Simulation summary

The (1 0 0) facet of KAuS (space group Cmcm) (slab thickness = 6.3 Å) was studied in r²SCAN+D4, where its ionization energy equals 4.74 eV.
A 2D sheet of 2H beta-GaSe (layer number N = 1) was studied in LDA, where its ionization energy equals 6.08 eV. In the lab, GaSe (P-6m2) shows an ionisation energy of 5.4 eV (ultraviolet photoemission in ultrahigh vacuum).
Within LDA, the (110) surface of rutile SnO2 (space group P42/mnm) (6.7 Å film) is found to have an ionization energy of 7.93 eV. In the lab, SnO2 (rutile, P42/mnm) shows an ionisation energy of 8.5 eV.
Within r2SCAN, a 2D sheet of BiScSTe2 (remark: doubtful) is found to have an ionization energy of 6.23 eV.